Crystal	Symmetry	lab value	Theory	Result
ferroelectric sodium nitrite	-	volume = 13.83 Å³/atom (diffraction)	DFT (PBEsol)	volume 13.3 Å3/atom
cubic ordered Hf0.75Zr0.25N	Pm-3m, cubic	-	r2SCAN meta-GGA	compression modulus 285 GPa